DFT results

[r²SCAN] Sn6S5 [C2/m], +0.8% uniaxial strain along [001]: D(E) averaged from about 0.4 eV below to about 0.4 eV above EF = 0.268 states/eV per atom, strain-induced change in total energy = 0.188 meV/atom, uniaxial stress σ (positive in tension) = 0.249 GPa
[OFR2] C₈H₈N₂O₂ [C2/c, #15], P = 1.5 GPa: conduction-band effective mass = 1.86 m_0
[SOGGA] BaZnGa₂In [I4̄m2, #119]: formation energy from the elements = -0.40 eV atom⁻¹
[MACE-MPA-0 (machine-learned potential)] SrSnSe₂ [Pmc2₁, #26]: Debye temperature from elastic constants = 195.2 K
[EAM (force field)] Zr₂Al₃ [Fdd2, #43] (remark: doubtful: it relaxed to a cell whose proportions differ from the given one's by over 8%): cell volume per atom = 20.0 A^3/atom
[vdW-DF-C09] AsS₂ [C2/m, #12], under uniaxial strain of -1% in the [010] direction: harmonic mean of the directional hole effective masses = 0.374 m_0
[SevenNet-0 (machine-learned potential)] BaHSeI [P6₃mc, #186]: cell volume per atom = 37.2 A^3/atom
[HSE06+D3(BJ)] C₄H₁₂Br₆O₄Ta₂ [P1̄, #2], P = 0.5 GPa: cell volume per atom = 13.9 A^3/atom; vs experimental value: C4H12Br6O4Ta2 (P-1) at ambient pressure: volume = 14.38 Å³/atom (100 K, diffraction)
[vdW-DF-cx] C₁₂H₃₆Cl₁₂O₆S₆Tc₃ [P1̄, #2]: calculated electronic band gap = 1.00 eV
[PBEsol] YUO₄ [P4/mmm, #123], biaxially strained by +2.4% in the (001) plane, cell otherwise fixed (remark: doubtful): D(E) averaged from about 0.2 eV below to about 0.2 eV above EF = 0.854 states/eV per atom, degree of spin polarisation around EF = 98.46 %
[r²SCAN] NbMn2Fe [P4/mmm] (remark: doubtful: it relaxed to a cell whose proportions differ from the given one's by over 8%): D(E) averaged from about 0.2 eV below to about 0.2 eV above EF = 0.760 states/eV per atom, average Fermi velocity = 3.423 10⁵ m/s, degree of spin polarisation around EF = -62.35 %, modulus of rigidity (Hill average) = 43.04 GPa, VRH-averaged elastic modulus E = 114.5 GPa, elastic stiffness constant C11 = 132.8 GPa
[HSE06] SiSn [P3m1, #156], biaxial ε∥ = -0.75%, (0001) plane: calculated electronic band gap = 1.05 eV